Compound & Space group & Method & Result & experimental value \\
\hline
Na2SrTeI2 & I4/mmm & r²SCAN+rVV10 & density-of-states mass of the electrons 0.93 mₑ; density-of-states mass of the holes 1.95 mₑ; electrons' least distance to the next band, among the states near their edge 0.39 eV; electron mass in the lightest direction 0.28 mₑ; distance from the electrons' edge to the other spin's 0.00 eV; electrons' distance to the next band at their edge 1.14 eV & - \\
TlSrHfSbO6 & F-43m, no. 216 & r²SCAN & density-of-states mass of the electrons 0.89 mₑ; density-of-states mass of the holes 6.45 mₑ; electrons' least distance to the next band, among the states near their edge 1.75 eV; electron mass in the lightest direction 0.44 mₑ; electron mass in the heaviest direction 0.44 mₑ; distance from the electrons' edge to the other spin's 0.00 eV & - \\
rock-salt CaO & Fm-3m & r²SCAN & density-of-states mass of the electrons 1.34 mₑ; density-of-states mass of the holes 3.45 mₑ; electrons' least distance to the next band, among the states near their edge 4.42 eV; electron mass in the lightest direction 0.57 mₑ; electron mass in the heaviest direction 0.57 mₑ; distance from the electrons' edge to the other spin's 0.00 eV & CaO (phase not stated): electron mass 0.68 m_e (700 to 800 K, polaron, Hall mobility) \\
B3 ZnO & - & r²SCAN+rVV10 & density-of-states mass of the electrons 0.18 mₑ; density-of-states mass of the holes 3.93 mₑ; electron mass in the lightest direction 0.19 mₑ; electron mass in the heaviest direction 0.19 mₑ; distance from the electrons' edge to the other spin's 0.00 eV; holes' least distance to the next band, among the states near their edge 0.00 eV & ZnO (P63mc): electron mass 0.24 mₑ \\
Cu18MnIn9Ga7HfO36 & P3m1 & r²SCAN, without spin-orbit coupling, at 300 K & density-of-states mass of the electrons 0.44 mₑ; density-of-states mass of the holes 7.92 mₑ & - \\
Y4Al4O11 & P1, no. 1 & r²SCAN & density-of-states mass of the electrons 2.68 mₑ; density-of-states mass of the holes 2.19 mₑ; electrons' least distance to the next band, among the states near their edge 0.54 eV; electron mass in the lightest direction 1.44 mₑ; electron mass in the heaviest direction 4.11 mₑ; distance from the electrons' edge to the other spin's 0.00 eV & - \\
Pb2ThO4 & I4/mmm, no. 139 & r²SCAN & density-of-states mass of the electrons 0.35 mₑ; density-of-states mass of the holes 2.79 mₑ; mean hole mass in r2SCAN 1.07 mₑ; electrons' least distance to the next band, among the states near their edge 2.58 eV; electron mass in the lightest direction 0.31 mₑ; electron mass in the heaviest direction 0.44 mₑ & - \\
MgGeTeO6 & P-31c, no. 163 & r²SCAN+rVV10 & density-of-states mass of the electrons 0.39 mₑ; density-of-states mass of the holes 13.73 mₑ; electrons' least distance to the next band, among the states near their edge 1.06 eV; electron mass in the lightest direction 0.36 mₑ; electron mass in the heaviest direction 0.49 mₑ; distance from the electrons' edge to the other spin's 0.00 eV & - \\